Computed values

With SevenNet-l3i5 (machine-learned potential), we obtain for CoFe [P-6m2] (remark: without LO-TO splitting) a highest Γ-point phonon frequency of 279 cm^-1.
Experimentally, unstrained AgCl (Fm-3m) has a highest zone-centre phonon of 105 cm⁻¹ (290 K, far-infrared reflection). Calculations on rocksalt silver chloride [Fm-3m] ((110)-plane biaxial strain: -1.5%) with PBE (remark: without LO-TO splitting) yield a highest Γ-point phonon frequency of 112 cm^-1.
In experiments on ZrO2 (monoclinic, P21/c), the highest zone-centre phonon is 757 cm⁻¹ (highest Raman-active mode, Raman spectroscopy). Calculations on fluorite zirconia with PBE (remark: without LO-TO splitting) yield a highest Γ-point phonon frequency of 550 cm^-1.
Calculations on Tl2TeO3 (thallium tellurite) [C2/m] with SevenNet-l3i5 (machine-learned potential) (remark: without LO-TO splitting) yield a highest Γ-point phonon frequency of 698 cm^-1.
With MACE-MPA-0 (machine-learned potential), we obtain for NaLiTa2S6 [R3] (remark: without LO-TO splitting) a highest Γ-point phonon frequency of 456 cm^-1.
With SevenNet-0 (machine-learned potential), we obtain for L12 TaCo3 (remark: without LO-TO splitting) a highest Γ-point phonon frequency of 201 cm^-1.
As measured, unstrained TiO2 (P42/mnm) has a highest zone-centre phonon of 828 cm⁻¹ (300 K, polarised Raman). Calculations on TiO2 (titanium dioxide) [Pnma] ([100], [010] shear strain component = +1.5%) with PBEsol (remark: without LO-TO splitting) yield a highest Γ-point phonon frequency of 1007 cm^-1.
With r2SCAN, we obtain for In2GaAlAs4 [Cm] (remark: without LO-TO splitting) a highest Γ-point phonon frequency of 350 cm^-1.
With PET-OMat-S (machine-learned potential), we obtain for Ge3Si [R3m] (+2.4% shear strain between [0001] and [11-20]) (remark: without LO-TO splitting) a highest Γ-point phonon frequency of 383 cm^-1.
Calculations on Ga3PAs2 [P3m1] with revPBE (remark: without LO-TO splitting) yield a highest Γ-point phonon frequency of 341 cm^-1.
Calculations on HgInGaS4 [Aem2] with PET-OMat-S (machine-learned potential) (remark: without LO-TO splitting) yield a highest Γ-point phonon frequency of 340 cm^-1.
Calculations on a sheet of NbSSe with PBE (remark: without LO-TO splitting) yield a highest Γ-point phonon frequency of 361 cm^-1.